Simulation summary

At the PBEsol level, antiperovskite Ti3InC [Pm-3m] shows a bulk modulus B0 of 159 GPa.
Experimentally, As2 Mn2 Sr1 (trigonal CaAl2Si2-type, P-3m1) has an ordered moment of 3.6 μB (for Mn, neutron diffraction). At the PBEsol+SOC level, As2 Mn2 Sr1 [P-3m1] (remark: not the ground state) shows a density of states N(E) averaged over approximately EF ± 0.2 eV of 0.743 states/eV per atom, a largest on-site spin moment of 2.346 Bohr magnetons and a largest orbital moment magnitude on any atom of 0.020 Bohr magnetons.
At the PBEsol level, In3GaSe6 [R3] (on the lattice of In3GaS6) (remark: doubtful: the gap is so narrow that the bands may be crossed or inverted) shows a calculated Eg^dir of 0.387 eV.
According to HSE06, K1 P1 Zn1 [P-6m2] has a calculated band-gap energy of 1.55 eV.
According to LDA, Mg2Zn2SeTe3 [P-4m2] (+2.25% shear strain between [100] and [001]) has a total energy per atom referenced to zero strain of 0.749 meV/atom and a tangential stress of 0.390 GPa.
At the SevenNet-l3i5 (machine-learned potential) level, Ag1 Ba1 C2 [P4/mmm] shows a bulk modulus B0 of 69 GPa.
At the PET-OMat-S (machine-learned potential) level, Au1 C4 N4 Rb3 [R3c] shows a second-order elastic constant C44 of 3.96 GPa, a Poisson's ratio (Voigt–Reuss–Hill average) of 0.394, a longitudinal sound speed in the polycrystalline material of 2.579 km s⁻¹, a transverse sound velocity vt of the polycrystalline aggregate of 1.079 km s⁻¹ and a Debye temperature derived from elastic moduli of 127.5 K.
At the LDA level, Ga1 In5 P6 [C222] shows an electron effective mass of 0.04 m_e.
At the PBEsol level, Ca4 Mg1 Pd4 Zn1 [C2/m] shows a V/N of 21.4 Å3/atom.
According to HSE06, Hf2 Ir6 Pt3 Zr1 [C2/m] has a calculated band-gap energy of 0.00 eV.
In the lab, unstrained MgTiO3 (R-3) shows a static permittivity of 16 (ceramic, at 1 MHz). At the PBEsol level, geikielite (MgTiO3) [R-3] (-1.2% uniaxial strain along [1-100]) shows a static k value of 18.7.
At the PBEsol level, Cu1 F4 Mg1 [P21/c] shows a Debye temperature derived from elastic moduli of 462.7 K.